MgAg$_{3}$ in Pmmm | r²SCAN | mean atomic volume: 17.6 Å³ per atom [measured: MgAg3 (Pm-3m): volume = 17.34 Å³/atom (diffraction)]
ordered InAs$_{0.5}$Sb$_{0.5}$ in Pmn2$_{1}$ | r²SCAN | mean atomic volume: 31.7 Å³ per atom
Ruddlesden-Popper barium orthostannate in I4/mmm, +1% uniaxial strain along [110] | rigid-ion Morse (force field) | mean atomic volume: 16.5 Å³ per atom [measured: unstrained Ba2SnO4 (I4/mmm): volume = 16.17 Å³/atom (diffraction)]
NaCdIrH$_{6}$ in F-43m | PET-MAD-S 1.6 (machine-learned potential) | mean atomic volume: 9.2 Å³ per atom
Ir4Sb3AsSe4 in R3 | PBEsol | mean atomic volume: 19.2 Å³ per atom
VWSi2C4 in P3m1 | PBEsol | mean atomic volume: 11.0 Å³ per atom
BeAu$_{2}$Br$_{4}$ in I-42m | r²SCAN | mean atomic volume: 28.5 Å³ per atom
ScZn$_{2}$Si in P4/mmm | PET-OMat-S (machine-learned potential) | mean atomic volume: 16.1 Å³ per atom
Mg$_{5}$ZnTeS$_{2}$Se$_{3}$ in P1 | r²SCAN | mean atomic volume: 25.5 Å³ per atom
ordered In$_{0.2}$Al$_{0.8}$Sb in Imm2 | PBEsol | mean atomic volume: 30.3 Å³ per atom
LuOBr (lutetium oxybromide) in P4/nmm | r2SCAN+D3(BJ) | mean atomic volume: 19.5 Å³ per atom [measured: volume = 19.73 Å³/atom (293 K, diffraction)]
ScSbSe in P4/nmm | r²SCAN | mean atomic volume: 24.4 Å³ per atom
Cd$_{4}$TaNbN$_{6}$ in C2 | HISS | mean atomic volume: 14.5 Å³ per atom
Mg$_{3}$Zn$_{2}$Sn in P4/mmm | r2SCAN+rVV10 | mean atomic volume: 19.2 Å³ per atom
In$_{2}$GeTe in I-42d, +0.8% biaxial strain in the (001) plane | HISS | mean atomic volume: 32.3 Å³ per atom
AlSBr in C2/m | r2SCAN+D3(BJ) | mean atomic volume: 25.9 Å³ per atom
Mg$_{2}$ZnCd$_{2}$O$_{5}$ in Imm2 | HSE06 | mean atomic volume: 13.5 Å³ per atom
CuV$_{2}$O$_{6}$ (copper metavanadate) in P-1, -0.5% uniaxial strain along [001] | PBEsol | mean atomic volume: 12.6 Å³ per atom
CuZn$_{5}$ in R32 | HISS | mean atomic volume: 13.9 Å³ per atom
Ta6IrPd in I4/mmm | PBEsol | mean atomic volume: 16.8 Å³ per atom
CaPbHfZrO6 in Cm | r2SCAN+rVV10 | mean atomic volume: 13.4 Å³ per atom
Fr2CdH4 in I4/mmm | r2SCAN+D3(BJ) | mean atomic volume: 20.8 Å³ per atom
Cd$_{3}$In$_{3}$Bi$_{3}$SeS$_{2}$ in Cm | HSE06 | mean atomic volume: 32.5 Å³ per atom
In2AlGaP3As in Cm, -0.5% biaxial strain in the (010) plane | GFN1-xTB (tight binding) | mean atomic volume: 23.8 Å³ per atom